DFT results

## Bi2Mg2Yb (P-3m1, no. 164), (11-21)-oriented surface
PET-MAD, on structures that it relaxed and DFT didn't results
remark: on (11−21), next to Bi, Mg and Yb
MLIP activation barrier E_a for H2 dissociation from the gas phase at MLIP-optimized geometries: 0.298 eV
energy of the H2 dissociation transition state, optimised and evaluated with a machine-learned interatomic potential: 0.30 eV
E_ads(dissociated H2, adjacent fragments, MLIP//MLIP): -0.83 eV

## GaO6Sr2Ta (I4/m, no. 87)
r²SCAN results
ion-clamped dielectric constant (r²SCAN): 4.17

## C2SbTi3 (P63/mmc, no. 194)
r²SCAN results
atomic volume: 13.3 Å^3/atom

## GeRh4Sb3 (Pm, no. 6)
r²SCAN+rVV10 results
density ρ: 10.04 g/cm^3
E_hull (compound itself excluded from the hull): 11 meV atom⁻¹
cohesive energy: 5.01 eV atom⁻¹
Fermi-level density of states: 0.36 per eV per atom

## CdZn4Se5 (I-4m2)
HSE results
calculated E_g (direct): 2.16 eV
measured: Cd0.2Zn0.8Se (alloy, zincblende, F-43m): band gap = 2.37 eV (film, 300 K, spectroscopic ellipsometry)

## hexagonal GaInO3 (P63/mmc, no. 194)
DD-RSH-CAM results
calculated band gap energy E_g from DD-RSH-CAM: 4.69 eV
measured: GaInO3 (β-Ga2O3 type, C2/m): band gap = 3.3 eV (approximate)

## Pd5Ta (Cmmm, no. 65)
r²SCAN results
shear modulus of elasticity: 80 GPa
elastic modulus: 211 GPa

## Pb4SnTe5 (I4/mmm, no. 139)
HSE results
calculated E_g (direct): 0.84 eV
calculated band gap including spin-orbit coupling: 0.00 eV
measured: Pb0.8Sn0.2Te (alloy, Fm-3m): band gap = 0.21 eV (300 K, p-type, near-surface region, from extrapolation of capacitance curve, electrolyte capacitance-voltage)

## CuSn2Sb3 (Cc)
r²SCAN results
surface energy for the energetically favored orientation and termination: 0.38 J/m^2

## GaO6TaTi (P42nm, no. 102)
r²SCAN+rVV10 results
calculated bandgap energy: 2.32 eV

## Rh3Te4 (C2/m, no. 12)
r²SCAN results
bulk modulus B_0: 91 GPa

## H6K2O6Sn (R-3, no. 148)
HSE results
atomic volume: 10.7 Å^3/atom
measured: volume = 10.55 Å³/atom (diffraction)

## ordered Ge0.5Si0.5O2 (P3121, no. 152)
r²SCAN results
weighted surface energy of the Wulff shape: 1.02 J/m^2
flatness of the Wulff polyhedron: 1.1
degree of elongation of the equilibrium particle shape: 1
ΔE_f (5 nm particle): -2.255 eV atom⁻¹

## B2O4Sr (Pbcn, no. 60)
HSE results
calculated bandgap energy: 6.73 eV

## Pd2Sc (Fddd, no. 70), (131)-oriented surface
r²SCAN results
non-dissociative N2 adsorption energy with the r2SCAN functional: -0.41 eV

## Cl9Rb3Sb2 (Pnma, no. 62)
HSE results
calculated E_g (direct): 3.05 eV

## Ca3Ga11 (Immm, no. 71)
r²SCAN results
atomic volume: 19.6 Å^3/atom

## MoN (P63/mmc, no. 194)
r²SCAN results
shear modulus of elasticity: 227 GPa
elastic modulus: 567 GPa
measured: MoN (P63mc): shear modulus = 190 GPa (ultrasonic sound velocities)

## NbO5V (Pnma, no. 62)
r²SCAN results
remark: without LO-TO splitting
top zone-centre optical mode: 1046 cm^-1

## Ge2Sb2Sc5 (Cmce, no. 64)
r²SCAN+rVV10 results
remark: the magnetic order is undecided
maximum magnetic moment on an individual atom: 0.10 Bohr magnetons
spontaneous magnetization: 0.04 T
magnitude of the spin polarization at the Fermi level: 29 %
energy change from FM to the most stable non-FM ordering: 0.0 meV per magnetic atom

## Pb3Zr5 (P63/mcm, no. 193), (11-22)-oriented surface
r²SCAN results
vacuum work function: 3.79 eV

## Pt3Sc2Ti (Immm, no. 71), (112)-oriented surface
GGA-PBEsol results
vacuum work function: 4.03 eV

## SmYFe6 (R3m)
r²SCAN results
density ρ: 7.50 g/cm^3
E_hull (compound itself excluded from the hull): 50 meV atom⁻¹
Fermi-level density of states: 0.78 per eV per atom

## Sr8Al11NbO24Se2 (P-4)
r²SCAN results
atomic volume: 17.6 Å^3/atom

## zinc blende MgS, temperature: 300
PET-OMAD, anharmonic (SCPH), static frequency at 300 K, on a structure that the potential relaxed and DFT didn't results
static ω(Γ) of the lowest optical branch at T = 300 K (SCPH, MLIP): 317 cm^-1

## β-CoHO2
r²SCAN results
density ρ: 5.03 g/cm^3
E_hull (compound itself excluded from the hull): 8 meV atom⁻¹
cohesive energy: 4.40 eV atom⁻¹
measured: density = 4.72 g/cm³

## F6GaLiRb2 (Fm-3m, no. 225)
r²SCAN results
shear modulus of elasticity: 21 GPa
elastic modulus: 56 GPa

## BaO3 (Aea2, no. 41)
r²SCAN results
magnetic moment: 0.00 Bohr magnetons per atom

## Ag2CdSSnTe3 (Cm, no. 8)
r²SCAN+rVV10 results
atomic volume: 30.7 Å^3/atom

## Ba2InNbO6 (Fm-3m), (311) surface
r²SCAN results
E_surf: 1.25 J/m^2

## S2Te (R-3m, no. 166)
optB86b-vdW results
density ρ: 4.26 g/cm^3
E_hull (compound itself excluded from the hull): 32 meV atom⁻¹

## Au5Pd3 (P-4m2, no. 115)
r²SCAN results
atomic volume: 16.5 Å^3/atom